Calculated properties

HfZrV2Ge2 (hafnium zirconium vanadium germanide) (P4mm, No. 99) by HSE12 → volume 16.5 Å³ per atom
Pd2AuZn (Cmmm) by MACE-MPA-0 (machine-learned potential) → volume 15.6 Å³ per atom
intermetallic Hf2TiMnAl3 (P6mm, No. 183) by PET-OMat-S (machine-learned potential) → volume 16.9 Å³ per atom
KNaHOCl (Pm, No. 6) by DFT-LDA → volume 16.4 Å³ per atom
Cs2LiIrBr6 (cesium lithium iridium bromide) (P-3m1, No. 164) by GGA-PBEsol → volume 30.7 Å³ per atom
AgTlSe (silver thallium selenide) (Pnma, No. 62), -2.4% biaxial strain in the (010) plane by HSE → volume 24.5 Å³ per atom [experiment: unstrained AgTlSe (Pnma): volume 25.11 Å³/atom (diffraction)]
Sr4NiPtCu2P4 (Imm2, No. 44), +2% biaxial strain in the (001) plane by MACE-MPA-0 (machine-learned potential) → volume 21.7 Å³ per atom
NbRuCu (I4mm) by r²SCAN → volume 14.5 Å³ per atom
ZrRh2Ga (I4/mmm) by GGA-PBEsol → volume 15.2 Å³ per atom
LaY2Tl3S3TeSe2 (Cm, No. 8) by MACE-MPA-0 (machine-learned potential) → volume 30.5 Å³ per atom
NaTlS2 (P-6m2) by SCAN+rVV10 → volume 26.7 Å³ per atom
RbPSe3 (Immm, No. 71) by MS2 → volume 32.1 Å³ per atom [experiment: RbPSe3 (P3121): volume 29.22 Å³/atom (100 K, diffraction)]
Cs2PdTe2 (cesium palladium telluride) (Immm, No. 71) by r²SCAN → volume 39.1 Å³ per atom
intermetallic VRh (Cmmm, No. 65) by GGA-PBEsol → volume 13.2 Å³ per atom [experiment: VRh (P4/mmm): volume 13.58 Å³/atom (diffraction)]
In4AlGaN4Sb2 (P1, No. 1) by MACE-MPA-0 (machine-learned potential) → volume 18.5 Å³ per atom
GaInNAs (Pmn21, No. 31), -1% biaxial strain in the (001) plane by HSE → volume 18.5 Å³ per atom